First-principles data

Crystal; Symmetry; Case; lab value; Theory; Volume [Å³ per atom]
Cu2MgGeSe4; Pc, No. 7; -; -; r2SCAN+rVV10; 22.4
YAgSi; P-6m2; -; -; DFT (r2SCAN); 20.6
Na2TiO3; P21/c, No. 14; -; -; DFT (r2SCAN); 13.3
AlTeI; P21/c, No. 14; -; -; optB86b-vdW; 35.5
TiTaOs2; Fm-3m, No. 225; -; -; DFT-PBE; 15.5
TiBeB4; P6/mmm; -; -; DFT (r2SCAN); 8.0
Si5H3Cl; P3, No. 143; -; -; HSE06+D3; 16.6
CeNi2Si; R-3m, No. 166; -; -; DFT (r2SCAN); 16.5
NaIrO3; Pmma, No. 51; spin polarization neglected; -; DFT (r2SCAN); 12.0
rhombohedral FeF3; R-3c; -; volume 12.98 Å³/atom (diffraction); r2SCAN+U; 12.8
CaZn(SeCN)4; P-1, No. 2; -; -; DFT (r2SCAN); 21.5
Pb2SBr2; P-3m1, No. 164; -; -; r2SCAN+rVV10; 31.3
Na2HgBi; Fm-3m, No. 225; -; -; r2SCAN+rVV10; 25.5
NaAlWO5; Cc, No. 9; -; -; DFT (r2SCAN); 12.5
Ra2NiPdH6; I4mm, No. 107; -; -; DFT (r2SCAN); 14.1
PdIn4; Im-3m, No. 229; -; -; DFT (r2SCAN); 25.1
InZrTaN4; Ima2, No. 46; -; -; DFT (r2SCAN); 13.3
RbIO3; R3m, No. 160; -; RbIO3 (Pm-3m): volume 18.47 Å³/atom (diffraction); DFT (r2SCAN); 18.7
GaTeCl; P213, No. 198; -; GaTeCl (Pnnm): volume 28.80 Å³/atom (diffraction); r2SCAN+rVV10; 28.3
Na3BN2; C2/m; -; Na3BN2 (P21/c): volume 13.87 Å³/atom (diffraction); r2SCAN+rVV10; 13.6
Nb3N4; P63/m; -; -; DFT (r2SCAN); 13.4
PaRh6As4; P-6m2, No. 187; -; -; DFT-PBE; 16.0
ScTiH3; R3m, No. 160; -; -; DFT (r2SCAN); 9.5
Li5Hg2Bi5; P4mm; -; -; r2SCAN+rVV10; 23.6